DFT results

[a learned potential, harmonic, on a structure that the potential relaxed and DFT didn't] SrCsAs [P4/nmm], element: Sr: lowest Γ-point optical phonon frequency from a machine-learned potential (negative if imaginary) = 35 cm⁻¹, highest zone-centre mode wavenumber from an ML force field neglecting LO/TO splitting = 161 cm⁻¹, phonon ω_min over cell-doubling q (ML potential, < 0 if imaginary) = 17 cm⁻¹, most negative phonon frequency (MLIP, 0 if no imaginary modes) = 0 cm⁻¹, upper limit of the phonon spectrum predicted by an ML potential = 179 cm⁻¹, average phonon frequency from a machine-learning interatomic potential = 92 cm⁻¹
[DFT (PBEsol)] ordered Ba0.75Sr0.25Sn0.75Si0.25 [Pmm2]: V/N = 35 Å^3/atom
[HSE06 hybrid DFT] GaAsO4 [C222_1]: V/N = 16 Å^3/atom [measured: GaAsO4 (P3121): volume = 13.61 Å³/atom (173 K, diffraction)]
[r2SCAN meta-GGA] Tl2ZnGeTe4 [I-42m]: electronic part of the relative permittivity at the r²SCAN level = 12.61
[r2SCAN+rVV10] Al2MgSe2S2 [R-3m]: ε(0) = 8
[r2SCAN meta-GGA] Ba2CsH2I3 [P4mm]: magnetic moment per atom = 0.0 μ_B/atom
[r2SCAN with independent particles and HSE06's gap] NbCuLi2S4 [P3_1]: ion-clamped dielectric constant within the independent-particle approximation (IPA) = 4.50, Abbe no. = 12.1, polarization anisotropy of the absorption onset = 0.01 eV, theoretical maximum solar cell efficiency for a film 500 nm thick = 2.7 %, absorption coefficient at 589 nm = 0.00 per μm
[r2SCAN meta-GGA] MgTi3N4 [Cmmm]: V/N = 10 Å^3/atom
[HSE06 hybrid DFT] BeZnCaN2 [Fmmm]: calculated electronic band gap = 3.1 eV
[PBEsol, Reuss's bound at 300 K] Pd5AcP3 [Cmcm]: bulk modulus in the Reuss approximation at 300 K calculated with the PBEsol functional = 142.7 GPa
[r2SCAN meta-GGA] BiO2 [P4_2/mnm]: smallest eigenvalue of the plasma frequency tensor = 3.62 eV, fraction of incident solar radiation absorbed by a flat surface = 65 %, luminous transmittance in daylight (200 nm film) = 25 %
[vdW-DF-cx] LiSbS2 [C2/c]: formation enthalpy = -0.7 eV/atom
[r2SCAN meta-GGA] ZrKS2 [P6_3/mmc]: vF (rms) = 5.22 10⁵ m/s, middle plasma frequency divided by the lowest = 4.2
[r2SCAN meta-GGA] PdRhMg2Sb2 [P-4m2]: formation enthalpy = -0.6 eV/atom
[r2SCAN+rVV10] Pt4ScCsP2 [P4/mmm]: formation enthalpy = -0.6 eV/atom
[r2SCAN with independent particles and HSE06's gap, at long wavelengths] GeS2 [Pbam], gap: HSE06, wavelength: 589, thickness: 500: static refractive index in the independent-particle approximation = 2.30, independent-particle birefringence Δn in the long-wavelength limit = 0.074 [measured: GeS2 (amorphous): refractive index = 2.1635 (at 532 nm)]